Computed values

When ZnSiN2 [R3m] is calculated with LDA (remark: without LO-TO splitting), the top optical phonon is 1019 cm-1.

When HfTiO4 [Pnc2] is calculated with PBE, the volume is 11.6 Å³/atom.

We ran MACE-MPA-0 (machine-learned potential) on MgZnO2 [P4/nmm] and found that its volume is 9.9 Å³/atom.

When Co3Pt2Ni3 [P-4m2] (-1.6% (001) biaxial strain) is calculated with rSCAN, the net moment is 1.13 μB/atom.

We ran B3LYP on InGaAlAs3 [P3m1] (-3% (0001) biaxial strain) and found that its calculated band gap is 1.02 eV.

We ran PBE on NbW5 [Cmmm] (remark: doubtful: it includes the strain energy of another functional's geometry) and found that its energy of formation is -0.02 eV/atom.

We ran r2SCAN on W3TaSi5 [Cm] and found that its volume is 14.5 Å³/atom.

We ran HSE06 on CsKTeCl6 [F-43m] (+4.5% (111) biaxial strain) and found that its calculated smallest direct gap is 3.633 eV.

Measurements on unstrained ZnS (sphalerite, F-43m) find a static permittivity of 7.9 (at radio frequency). We ran PBEsol on zinc-blende ZnS [F-43m] (+0.8% biaxial strain in the (001) plane) and found that its static permittivity is 9.1.

When ScAlN2 [P-6m2] is calculated with GW (G₀W₀@PBE), the calculated band gap is 3.00 eV.

When ordered Mg0.75Zn0.25O [Pm-3m] (applied [001]–[110] shear of +2.25%) is calculated with r2SCAN, the mean electron mass is 0.30 m_e.

When a freestanding sheet of NaSbSeTe (ε = +2.4% along the shortest lattice translation, zero transverse strain) is calculated with HSEsol, the calculated band gap is 0.47 eV.

We ran MACE-MPA-0 (machine-learned potential) on TaNbCo6 [Fm-3m] and found that its bulk modulus is 238 GPa.

When Ba2SrPb3O9 [Pm] is calculated with vdW-DF-cx, the density of states within about 0.4 eV of the Fermi level is 0.449 states/eV per atom.

We ran r2SCAN on ordered Zr0.25Hf0.75O2 [C222] (remark: doubtful: it includes the strain energy of another functional's geometry) and found that its energy of formation is -3.75 eV/atom.

We ran SevenNet-l3i5 (machine-learned potential) on AuCdSn2 [P-6m2] (-1.2% [11-20] uniaxial strain) and found that its volume is 25.6 Å³/atom.

We ran PBEsol on Mg4Zn3O7 [C2/m] (C2/m site ordering, fraction of unlike pairs = 43%) and found that its volume is 9.5 Å³/atom.

We ran PBE on Ag2LiScCl6 [Fm-3m] and found that its lowest optical phonon at the zone centre (negative if imaginary) is -115.5 cm⁻¹.

We ran r2SCAN on a freestanding sheet of PtS2 and found that its electron affinity is 4.59 eV.

We ran SevenNet-l3i5 (machine-learned potential) on In3PAs2 [I-4m2] (+3% biaxial strain in the (001) plane, other dimensions held) and found that its lowest optical phonon at the zone centre (negative if imaginary) is 59.10 cm⁻¹.

We ran HSE06 on TaNb2VO10 [Pm] (+2.4% [010] uniaxial strain) and found that its calculated smallest direct gap is 2.982 eV.

Experimentally, CaMg2Bi2 (P-3m1) has a = 4.73, c = 7.68 Å (diffraction) and a density of 5.8 g/cm³ (Al2CaSi2 type, direct density measurement). We ran PBEsol on CaMg2Bi2 [P-3m1] and found that its lattice constant a is 4.734 Å, its lattice constant c is 7.587 Å, its density is 5.713 g/cm³, its mean distance to the nearest neighbour is 2.988 Å, its shortest distance from Bi to its first shell of neighbours is 2.917 Å and its longest distance from Bi to its first shell of neighbours is 3.271 Å.

We ran r2SCAN on HfZr2N3 [P-3m1] (-2.4% uniaxial strain along [11-20]) and found that its volume is 11.8 Å³/atom.

We ran PBEsol on ordered Ca0.5Sr0.5RuO3 [Fm-3m] and found that its energy of formation is -1.80 eV/atom.

We ran GW (G₀W₀@PBE) on CdZnSeTe [P3m1] (on the lattice of MgZnSeTe) and found that its calculated band gap is 1.60 eV.

As measured, Ag3Sb (dyscrasite, Pmm2) has a density of 9.74 g/cm³. We ran r2SCAN on Ag3Sb [P63/mmc] and found that its density is 8.784 g/cm³, its mean distance to the nearest neighbour is 2.784 Å, its lattice constant a is 4.803 Å, its lattice constant c is 8.428 Å and its mean distance from the Ag site to its first shell of neighbours is 3.040 Å.

We ran PBEsol on Cu2AuBi [F-43m] and found that its volume is 17.5 Å³/atom.

We ran PBE on YGaN2 [P-4m2] (-0.75% uniaxial strain along [001]) and found that its lattice constant a is 3.511 Å, its lattice constant c is 4.846 Å, its density is 5.190 g/cm³, its mean distance to the nearest neighbour is 2.090 Å, its shortest distance from Ga to its first shell of neighbours is 2.043 Å and its longest distance from Ga to its first shell of neighbours is 2.043 Å.

We ran LDA on CdGeO2 [Pnma] (remark: doubtful: it includes the strain energy of another functional's geometry) and found that its energy of formation is -1.18 eV/atom.

We ran HSE06@PBE on BaCaF2Cl2 [R-3m] and found that its calculated band gap is 5.36 eV.

When In2AlAsSb2 [P3m1] is calculated with PBEsol, the density of states within about 0.2 eV of the Fermi level is 0.045 states/eV per atom, the shear modulus (Hill average) is 23.19 GPa, the Young's modulus (Hill average) is 60.06 GPa, the elastic constant C11 is 81.57 GPa, the elastic constant C12 is 33.09 GPa and the elastic constant C13 is 29.12 GPa.

When PbSnCl4 [R-3m] is calculated with rev-vdW-DF2, the volume is 30.0 Å³/atom.